Simulation summary

At the HISS+SOC level, La2ZrO2 (space group I4/mmm) shows a calculated energy gap of 0.00 eV.

According to HSE12s, Pd2CuAuZn (space group Cmcm) (on the lattice of Pd2AgAuZn) has a calculated energy gap of 0.00 eV.

At the HSE06 level, HgMg4SSe4 (space group R3m) shows a calculated energy gap of 1.75 eV.

According to HSE06, Ti6Y2N (space group P-3m1) has a calculated energy gap of 0.00 eV.

According to PBEsol, AgNaTa2O6 (space group Amm2) has a calculated energy gap of 2.12 eV.

According to HSE06, ordered InP0.375Sb0.625 (space group Cm) (Cm order with 29% unlike pairs) has a calculated energy gap of 0.34 eV.

According to HSE03, Ca6In2O (space group Fm-3m) has a calculated energy gap of 0.00 eV.

At the HSE06 level, Ta6W5Nb (space group Immm) (-1.5% biaxial strain in the (001) plane) shows a calculated energy gap of 0.00 eV.

At the r2SCAN level, CrNbCN (space group C2/m) shows a calculated energy gap of 0.00 eV.

At the PBEsol level, Pb4Sn3Se7 (space group R3m) shows a calculated energy gap of 0.00 eV.

At the SCAN level, stannite Cu2MnSnS4 (space group I-42m) (+1% uniaxial strain along [001]) shows a calculated energy gap of 0.00 eV. Measurements on unstrained Cu2MnSnS4 (stannite, I-42m) find a band gap of 1.59 eV (direct).

According to HSE06, HfTiNi2Si2 (space group R3m) (-1.5% biaxial strain in the (0001) plane, other dimensions held) has a calculated energy gap of 0.97 eV.

According to WC, SrAg2S2 (space group I4/mmm) has a calculated energy gap of 0.55 eV.

At the HSE06 level, G-phase MnAl12 (-1.5% biaxial strain in the (001) plane) shows a calculated energy gap of 0.00 eV.

At the LDA level, RbCuF6 (space group R-3m) (on the lattice of RbAgF6) shows a calculated energy gap of 0.55 eV.

According to HSE06, Ba2HgAs2 (space group Cmc21) (-2.4% biaxial strain in the (001) plane, other dimensions held) has a calculated energy gap of 0.70 eV.

At the evGW0@r2SCAN level, Cu2AlGaSSe3 (space group P1) shows a calculated energy gap of 1.57 eV.

At the HISS+SOC level, LaYSbBi (space group R3m) (+2% uniaxial strain along [11-20], other dimensions held) shows a calculated energy gap of 0.00 eV.

At the PBEsol+U+SOC level, TlMnOSe (space group P4/nmm) shows a calculated energy gap of 0.00 eV.

According to evGW@r2SCAN, CuNCO (space group P21/m) (+1.5% biaxial strain in the (001) plane) has a calculated energy gap of 5.71 eV.

According to HSEsol, Ag2MgZrSeS3 (space group Pm) has a calculated energy gap of 1.65 eV.

At the HSE06@PBE level, Ca4PdO6 (space group R-3c) shows a calculated energy gap of 3.64 eV.

According to HSE12, CoPd4In3 (space group P2/m) (+1.6% biaxial strain in the (001) plane) has a calculated energy gap of 0.00 eV.

At the HSE06 level, ordered inverse spinel Zn2TiO4 (+1.5% biaxial strain in the (001) plane) shows a calculated energy gap of 4.28 eV. In the lab, unstrained Zn2TiO4 (cubic inverse spinel, Fd-3m) shows an optical gap of 3.44 eV (direct Tauc plot, phase assigned within multiphase powder, diffuse reflectance Tauc plot).

According to HSE06, ZnV2O6 (space group C2) (-2% uniaxial strain along [100]) has a calculated energy gap of 4.09 eV. In the lab, ZnV2O6 (C2) shows an optical gap of 2.09 eV (from a Tauc plot for an indirect gap, at an unstated temperature, by diffuse reflectance, on a powder).

At the B3LYP level, In2GaAl2As5 (space group I-4m2) shows a calculated energy gap of 1.61 eV.

According to revM06, Cs2TlAlCl6 (space group Fm-3m) (on the lattice of Cs2TlRhCl6) has a calculated energy gap of 6.32 eV.

According to r2SCAN, A15 Nb3Si (space group Pm-3n) (-2.25% biaxial strain in the (001) plane) has a calculated energy gap of 0.00 eV. In the lab, unstrained Nb3Si (Pm-3n) shows a band gap of 0 eV (a metal, no gap).

At the PBEsol+U level, AuVF6 (space group R-3) (+1% uniaxial strain along [0001]) shows a calculated energy gap of 0.80 eV.

According to HSE06, SrSnSe2 (space group Pmc21) has a calculated energy gap of 0.57 eV.

According to r2SCAN, Sc5Sb (space group Cmmm) has a calculated energy gap of 0.00 eV.

According to r2SCAN, orthorhombic Bi2Se3 (-1.5% biaxial strain in the (001) plane) has a calculated energy gap of 1.32 eV. Experiment gives unstrained Bi2Se3 (phase not stated) a band gap of 0.3 eV (bulk, approximate).